NH4Zn(HPO4)(H2PO4) (P21/c): calculated and measured properties

Volume: calculated: r2SCAN+rVV10 9.62 Å³/atom | lab: 10.29 Å³/atom (298 K, diffraction)